| compound | space group | case | expt. | theory | remark | result |
|---|---|---|---|---|---|---|
| ZrPt2S2Se4 | P3m1 | +3% shear strain between [11-20] and [1-100] | - | HISS | doubtful | calculated direct band gap 1.013 eV |
| CaAl2TiO6 | No. 148 | - | - | HSE06 | - | calculated direct band gap 5.206 eV |
| SrBiAsO6 | No. 149 | (0001) in-plane biaxial strain of -1.2% | - | DSH | - | calculated direct band gap 5.234 eV |
| Ag2ThBr6 | No. 162 | - | - | DD-RSH-CAM | - | calculated direct band gap 5.576 eV |
| SnBiO2Br | No. 107 | - | - | LDA (VWN) | - | calculated direct band gap 1.625 eV |
| ZrRhP | No. 216 | - | - | TPSSh | - | calculated direct band gap 2.207 eV |
| Ga3AlAs3P | No. 160 | - | - | evGW0@r²SCAN | - | calculated direct band gap 1.923 eV |
| α-KrF2 | No. 139 | - | - | HISS | - | calculated direct band gap 6.536 eV |
| GaNbF6 | No. 225 | - | - | DD-r²SCANH | - | calculated direct band gap 7.209 eV |
| Cs3KH4O4 | P1 | - | - | GW (G0W0 from r²SCAN) | - | calculated direct band gap 6.096 eV |
| CuGa3Sb2Te2 | No. 115 | - | - | HISS | - | calculated direct band gap 1.008 eV; hole effective mass (harmonic mean over directions) 0.159 m₀ |
| Cs2CdS2 | No. 72 | (010) in-plane biaxial strain of +0.8% | - | PBEsol | - | calculated direct band gap 2.304 eV |
| monoclinic Ga2Se3 | - | (010) biaxial strain, ε_∥ = +4.5%, ε_⊥ = 0 | unstrained Ga2Se3 (β, Cc): band gap 1.98 eV (300 K, electrical) | PBEsol+D3 | - | calculated direct band gap 0.875 eV |
| ordered Cd0.75Zn0.25Se | No. 156 | - | - | HSE06 | - | calculated direct band gap 1.634 eV |
| MgCdSi2As4 | No. 82 | uniaxial strain ∥ [110]: -2.4% | - | PBEsol | - | calculated direct band gap 1.197 eV |
| BaYAuTe3 | P21/m | - | - | r2SCAN | - | calculated direct band gap 0.718 eV |
| SrCaAl2Si2O8F2 | No. 5 | (010) in-plane biaxial strain of -2.25% | - | evGW0@r²SCAN | - | calculated direct band gap 8.618 eV |
| PdTeO3 | No. 11 | (001) in-plane biaxial strain of +0.5% | - | evGW0@r²SCAN | - | calculated direct band gap 2.396 eV |
| CdN6 | No. 5 | at 5 GPa | - | r2SCAN | - | calculated direct band gap 2.099 eV |
| Pb2SnSTe2 | No. 156 | (0001) biaxial strain, ε_∥ = +1.6%, ε_⊥ = 0 | - | r2SCAN | - | calculated direct band gap 0.802 eV |
| KIF2 | P63/mmc | +3% biaxial strain in the (10-10) plane, other dimensions held | - | HSEsol | - | calculated direct band gap 2.931 eV; E_strained − E_unstrained 5.604 meV per atom; average in-plane stress (tensile positive) 1.097 GPa |
| Pb2Sn2Se2TeS | Cm | -1.6% uniaxial strain along [010] | - | r²SCAN0 | doubtful: the cells may differ in a second way, such as a distortion that only some of them made, so their differences needn't come from the stated change | calculated direct band gap 1.418 eV; E_strained − E_unstrained 0.973 meV per atom; uniaxial stress σ (positive in tension) -0.670 GPa |
| delafossite LaCuO2 | - | (0001) in-plane biaxial strain of -1.2% | - | DD-r²SCANH | - | calculated direct band gap 4.891 eV |
| Ga5AlP3As3 | No. 156 | - | - | r²SCAN+D3(BJ) | - | calculated direct band gap 1.438 eV |
| ordered In0.2Al0.8N | No. 166 | (0001) in-plane biaxial strain of -0.8% | In0.2Al0.8N (alloy, P63mc): band gap 4.44 eV (film, in the basal plane, 300 K, spectroscopic ellipsometry) | mTASK | - | calculated direct band gap 4.478 eV |
| SrCa5O6 | No. 12 | (001) in-plane biaxial strain of -1% | - | HSE06 | - | calculated direct band gap 5.460 eV |
| Ge3S5Se | Cm | - | - | HISS+SOC | - | calculated direct band gap 1.213 eV |
| PbHg4Te5 | No. 44 | - | - | evGW0@r²SCAN | - | calculated direct band gap 1.056 eV |
| Sn4S7Se | R3m | at 1.5 GPa | - | HSE06 | - | calculated direct band gap 1.763 eV |
| Cs3RbAuI2Cl | Pm | - | - | mBJ | - | calculated direct band gap 4.017 eV |
| Sr2HfSe4 | No. 55 | - | - | AM05 | - | calculated direct band gap 0.990 eV |
| Ga2AlP2As | No. 156 | (0001) in-plane biaxial strain of +3.6% | - | MS0 | - | calculated direct band gap 1.388 eV |